Simulation summary

PBEsol run on scheelite-type zirconium germanate finished: electron band mass = 0.86 m_e
r2SCAN run on perovskite SrBiO₃ finished: atomic volume = 16 Å³/atom [experimental value: volume = 15.38 Å³/atom (diffraction)]
PBEsol run on Cs2CuF4 (I4/mmm) (remark: doubtful: it includes the strain energy of another functional's geometry) finished: ΔH_f = -2.3 eV atom⁻¹
PBEsol run on rhombohedral double perovskite Ba₂BiTaO₆, (0001) plane strained biaxially by +2% finished: atomic volume = 16 Å³/atom
PBEsol run on HfZr₃O₈ (hafnium zirconium oxide) (Amm2, orthorhombic), -3% biaxial strain in (001), no Poisson relaxation (remark: doubtful) finished: hole effective mass (harmonic mean over directions) = 1.171 m_e
rev-vdW-DF2 run on GeSb₂S₄ (R3̄m, rhombohedral) finished: mean density of states in a window of roughly ±0.2 eV centred on E_F = 0.389 states/eV per atom, ΔE relative to I4̄m2 = 130.2 meV atom⁻¹
RPBE run on Co-Au-Cu compound CoAu₂Cu (C2/m, monoclinic), (100) plane strained biaxially by -1% finished: atomic volume = 15 Å³/atom
PBEsol run on AgMnO₂ (silver manganese oxide) (P6₃/mmc, hexagonal), fixed AgNiO₂ cell finished: DOS at E_F = 0.625 states/eV per atom, degree of spin polarisation around E_F = -66.69 %, maximum spin magnetic moment on a single atom = 2.159 μB
PBE run on Fe₂OTe (R3̄m, rhombohedral) (remark: not the ground state) finished: mean density of states in a window of roughly ±0.2 eV centred on E_F = 0.747 states/eV per atom, mean Fermi velocity ⟨v_F⟩ = 2.795 10⁵ m/s, degree of spin polarisation around E_F = -48.55 %, maximum spin magnetic moment on a single atom = 2.851 μB
PBEsol run on Ba₃In₂O₆ (barium indium oxide) (I4/mmm, tetragonal), uniaxially strained by -2.4% along [001] finished: strain energy = 4.322 meV atom⁻¹, uniaxial stress σ (positive in tension) = -3.189 GPa
LDA run on hafnium germanate (P4̄m2, tetragonal) (remark: doubtful) finished: hole effective mass (harmonic mean over directions) = 1.645 m_e
SevenNet-l3i5 (machine-learned potential) run on HfZr₄O₁₀ (hafnium zirconium oxide) (I4/m, tetragonal), (100) plane strained biaxially by +1% (remark: without LO-TO splitting) finished: top zone-centre optical mode = 615 cm-1
rev-vdW-DF2 run on hexagonal GST-147, (0001) plane strained biaxially by +0.5% finished: strain energy = 0.340 meV atom⁻¹, ⟨σ_∥⟩ (tension positive) = 0.357 GPa
PBEsol run on Hf-Pt-Ni-Sn compound Hf₂PtNiSn₂ (R3m, rhombohedral), +1.5% biaxial strain in (0001), no Poisson relaxation finished: mean nearest-neighbour distance = 2.654 angstrom, shortest center-to-vertex distance in the Pt coordination polyhedron = 2.725 angstrom, longest Pt–neighbour distance in the first coordination sphere = 2.752 angstrom
PBE run on BaCoSO (Cmcm, orthorhombic) finished: lattice parameter along the a axis = 3.974 angstrom, cell length b = 12.69 angstrom, length of lattice vector c = 6.134 angstrom, ρ = 5.244 g/cc, mean nearest-neighbour distance = 2.267 angstrom, shortest center-to-vertex distance in the Ba coordination polyhedron = 2.919 angstrom [experimental value: a = 3.988, b = 12.755, c = 6.107 Å (X-ray powder diffraction, on the paper's own axes)]
r2SCAN run on Si₄GeSn₃ (P2, monoclinic) finished: mean density of states in a window of roughly ±0.2 eV centred on E_F = 0.015 states/eV per atom
LDA (VWN) run on cubic SrVO₃ (Pm3̄m, cubic), NSP calculation finished: mean density of states in a window of roughly ±0.4 eV centred on E_F = 0.325 states/eV per atom
revPBE run on Pd-Ni-Ag-Sn compound PdNi₃Ag₂Sn₂ (Pm, monoclinic), (010) plane strained biaxially by +1.5% finished: mean density of states in a window of roughly ±0.2 eV centred on E_F = 0.628 states/eV per atom, strain energy = 3.049 meV atom⁻¹, ⟨σ_∥⟩ (tension positive) = 2.010 GPa
PET-MAD-S 1.6 (machine-learned potential) run on Rb₂Mg₂SbBi (P4mm, tetragonal), uniaxially strained by -1% along [001] finished: atomic volume = 35 Å³/atom
MACE-MPA-0 (machine-learned potential) run on GaAlN₂ (gallium aluminum nitride) (P3m1, trigonal) finished: atomic volume = 11 Å³/atom
PBEsol run on WNb (Pm-3m) (remark: without LO-TO splitting) finished: top zone-centre optical mode = 237 cm-1
PBEsol run on Sc₂GaN₃ (scandium gallium nitride) (I4/mmm, tetragonal) finished: Voigt–Reuss–Hill shear modulus = 144.5 GPa, VRH Young's modulus = 352.7 GPa, elastic stiffness constant C11 = 418.0 GPa, elastic stiffness constant C12 = 69.47 GPa, elastic stiffness constant C13 = 137.3 GPa
PBE run on InAlAsSb (Pmm2, orthorhombic) finished: lowest optical phonon frequency at Γ (imaginary shown as negative) = 56.93 cm-1
r2SCAN run on WNi (P4/mmm), -3.6% biaxial strain in the (001) plane (remark: doubtful: the average over energy may be far from the value at the Fermi level itself, and can even change the other way) finished: mean density of states in a window of roughly ±0.2 eV centred on E_F = 1.010 states/eV per atom
vdW-DF-C09 run on YPd₃N₂I₂ (Cc, monoclinic) (remark: doubtful: it includes the strain energy of another functional's geometry) finished: ΔH_f = -0.4 eV atom⁻¹
PET-OMAD-S (machine-learned potential) run on Al₆N₅As (Pm, monoclinic) finished: bulk modulus K = 157 GPa
LDA run on rutile GeO2 (P42/mnm) finished: calculated band-gap energy = 1.3 eV [experimental value: band gap = 4.68 eV (rutile, 10 K, optical absorption)]
r2SCAN run on HfTiN2 (P-6m2) finished: mean density of states in a window of roughly ±0.2 eV centred on E_F = 0.274 states/eV per atom
r2SCAN run on BaMnSb₂ (barium manganese antimonide) (I4/mmm, tetragonal), (001) plane strained biaxially by +1% finished: maximum spin magnetic moment on a single atom = 4.148 μB [experimental value: BaMnSb2 (I4/mmm): ordered moment = 3.95 μB (for Mn, at 4 K, by neutron diffraction, on a single crystal)]
GW (G0W0@PBE) run on Na₃PAs₂Br₂ (Fmm2, orthorhombic) finished: calculated band-gap energy = 1.9 eV
PBEsol run on InGaAlN₃ (indium gallium aluminum nitride) (Cmc2₁, orthorhombic), (010) plane strained biaxially by +1.5% finished: lattice parameter along the a axis = 3.306 angstrom, cell length b = 16.89 angstrom, length of lattice vector c = 5.387 angstrom, ρ = 5.599 g/cc, mean nearest-neighbour distance = 1.947 angstrom, shortest center-to-vertex distance in the In coordination polyhedron = 2.122 angstrom
PBEsol run on HZO (Cmmm, orthorhombic) finished: ε(0) = 30 [experimental value: Hf0.5Zr0.5O2 (alloy, mixed orthorhombic/tetragonal): static permittivity = 61 (298 K, 10 nm ALD film, oxygen-deficient (0.1 s ozone dose), 1 kHz, zero bias, small-signal capacitance)]